DFT results

DFT (r2SCAN) gives TaB (tantalum monoboride) (space group I4<sub>1</sub>/amd) an average volume per atom of 11.2 Å³ per atom. Experimentally, TaB (Cmcm) has a volume of 11.21 Å³/atom (diffraction). DFT (r2SCAN) gives Pb<sub>3</sub>O<sub>4</sub> (lead tetroxide) (space group Pbam) an average volume per atom of 17.0 Å³ per atom. Experiment gives Pb3O4 (P42/mbc) a volume of 18.20 Å³/atom (293 K, diffraction). DFT (r2SCAN) gives antiperovskite MnFe<sub>3</sub>N a magnetic moment per atom of 2.32 μB/atom. DFT (r2SCAN) predicts that Li<sub>2</sub>PdPtH<sub>2</sub> (space group Cmmm) has an average volume per atom of 9.8 Å³ per atom. DFT (r2SCAN) gives LiLu2O2N (space group P-3m1) a ρ of 9.19 g/cm³, an energy relative to competing phases of 55 meV per atom and a cohesion energy of 6.21 eV per atom. hybrid DFT (HSE06) gives CsRbSn<sub>2</sub>O<sub>3</sub> (space group R-3m) a ΔH<sub>f</sub> of -1.40 eV per atom. DFT (r2SCAN) predicts that CaHg<sub>3</sub> (space group Pm-3m) has a width of the spectral range with hyperbolic behavior of 0.00 eV, a C* (CIE L*C*h) of 2, a CIE L* of 88, an a* (+ red, − green) of 1, a CIELAB b* of -1 and a minimum plasma energy over polarizations of 6.79 eV. DFT (r2SCAN) predicts that NaBaAs (space group P-62m) has a ΔH<sub>f</sub> of -1.07 eV per atom. DFT (r2SCAN) gives PbBeB2O5 (space group P21/c) an average volume per atom of 10.2 Å³ per atom. r2SCAN, from the optical spectrum predicts that SrAu (space group Pm-3m) has a Drude plasma energy ħω_p of 6.18 eV. r2SCAN, of the electrons alone gives Rb<sub>2</sub>HfI<sub>4</sub>Br<sub>2</sub> (space group I4/mmm) an index of refraction of 1.887. DFT (r2SCAN) predicts that Dy<sub>2</sub>Hg<sub>2</sub>Sn (space group Immm) has a ΔH<sub>f</sub> of -0.49 eV per atom. DFT (r2SCAN) gives Ca<sub>2</sub>Pt<sub>7</sub>AlP<sub>3</sub> (space group I-4m2) an average volume per atom of 16.7 Å³ per atom. hybrid DFT (HSE06) predicts that Sc(CN<sub>2</sub>)F (space group C2/c) has an average volume per atom of 14.0 Å³ per atom. hybrid DFT (HSE06) gives MgGa2GeO6 (space group R3) a calculated E<sub>g</sub> (direct) of 4.93 eV, a ρ of 5.77 g/cm³ and an energy relative to competing phases of 56 meV per atom. a learned potential, on a structure that the potential relaxed and DFT didn't predicts that NaNb3B8 (space group P6/mmm) has a volume after relaxation with a machine-learning interatomic potential instead of DFT of 9.24 Å³ per atom, a ΔE<sub>f</sub> with both energy and relaxation from an ML potential instead of DFT of -0.538 eV per atom and an energy relative to competing phases from a machine-learning potential, on a geometry optimized with the potential but not with DFT of 51 meV per atom. DFT (r2SCAN) predicts that ZrCuSiAs (space group P4/nmm) has a lowest intraband plasma frequency over all polarization directions of 2.09 eV, an ω<sub>p</sub> (maximum over directions) of 3.81 eV, an rms Fermi velocity of 6.81 10⁵ m/s, a resistivity–MFP product of 31.6 10⁻¹⁶ Ω m², a resistivity times electron mean free path along the axis where the product is smallest of 25.3 10⁻¹⁶ Ω m² and a ρ<sub>0λ</sub> along the worst transport axis of 62.1 10⁻¹⁶ Ω m². DFT (r2SCAN) predicts that LiSbO<sub>3</sub> (lithium antimonate) (space group R3c) has a ρ of 5.74 g/cm³, an energy relative to competing phases of 20 meV per atom and a cohesion energy of 4.36 eV per atom. r2SCAN+rVV10 predicts that BaSrNH (space group R3m) has an average volume per atom of 21.1 Å³ per atom. DFT-PBEsol gives Sc2MoC2N (space group P63/mmc) a ρ of 5.68 g/cm³ and a DOS at the Fermi level of 0.51 per eV per atom. DFT (r2SCAN) predicts that LaYCF (space group R-3m) has an average volume per atom of 19.7 Å³ per atom. DFT (r2SCAN) predicts that GaGe<sub>3</sub>Si<sub>6</sub> (space group I-4m2) (no spin) has an average volume per atom of 21.2 Å³ per atom. DFT (r2SCAN) gives SnSiP (space group P-3m1) a current spin polarisation (positive for majority spin) of 0.0 %, a lowest intraband plasma frequency over all polarization directions of 0.79 eV, an ω<sub>p</sub> (maximum over directions) of 6.00 eV, a resistivity–MFP product of 21.8 10⁻¹⁶ Ω m², a resistivity times electron mean free path along the axis where the product is smallest of 14.8 10⁻¹⁶ Ω m² and a ρ<sub>0λ</sub> along the worst transport axis of 375.6 10⁻¹⁶ Ω m². DFT (r2SCAN) gives LiBaCoH<sub>6</sub> (space group Cm) (remark: without LO-TO splitting) an ω<sub>max</sub>(Γ) of 1838 cm-1.